DFT results

| compound | space group | functional | result | experiment |
|---|---|---|---|---|
| Ti3Zn2O8 | P-1, #2 | PBE0 | calculated Eg^dir 5.53 eV; calculated density 4.83 g cm⁻³; energy above the lowest-energy combination of other phases 53 meV atom⁻¹ | ZnTi1.5O4 (alloy, spinel, Fd-3m): density = 4.52 g/cm³ (X-ray density) |
| WPb2O5 | C2/m, #12 | r2SCAN+U | calculated Eg^dir 3.60 eV | WPb2O5 (C2/c): band gap = 3.4 eV (powder, UV/Vis reflectance edge) |
| Sn2Mg7Sb2 | R-3m, #166 | HSE06 hybrid DFT | calculated Eg^dir 1.27 eV | - |
| CaSb2O4 | C2/m, #12 | HSEsol | calculated Eg^dir 4.05 eV; calculated density 4.98 g cm⁻³; energy above the lowest-energy combination of other phases 19 meV atom⁻¹ | - |